First-principles data

Task: estimate the DFT (r2SCAN) result for Al$_2$TeO$_6$ [P4$_2$/mnm, no. 136].
Answer: calculated minimum direct energy gap 3.06 eV

Q: What does DFT (r2SCAN) give for CsRbHgCl4 [Ama2]?
A: The V/N is 36.1 Å^3/atom.

Q: What does the RPA on formation and cohesion (on PBEsol's orbitals) give for GaLi$_7$Si [P3m1, no. 156]?
A: The RPA energy of formation ΔE$_f$ is -0.21 eV atom⁻¹ and the cohesive energy in the random-phase approximation is 2.13 eV atom⁻¹.

Task: estimate the hybrid DFT (HSE06) result for NdO(OH) [P21] (remark: 4f levels left out).
Answer: calculated minimum direct energy gap 5.77 eV

Task: estimate the DFT (r2SCAN) result for Sr3Os2Tc2O12 [C2].
Answer: maximum local magnetic moment 1.30 Bohr magnetons and magnetic polarization J 0.00 T

Task: estimate the DFT (r2SCAN) result for monoclinic germanium phosphide.
Answer: V/N 22.8 Å^3/atom
As measured, it has a volume of 20.75 Å³/atom (90 K, diffraction).

Task: estimate the DFT (r2SCAN) result for Na2LiPO4 [Pmn21].
Answer: net magnetization 0.00 μB/atom

Task: estimate the scattering in proportion to the density of states in r²SCAN with spin-orbit coupling result for GaZnSbTe [P3m1, no. 156] (temperature: 300, doping: 20).
Answer: n-type Seebeck coefficient S (n = 10²⁰ cm⁻³, T = 300 K, scattering rate ∝ DOS) 63 μV K⁻¹ and p-type Seebeck coefficient S (10²⁰ cm⁻³, 300 K, DOS-proportional scattering) -22 μV K⁻¹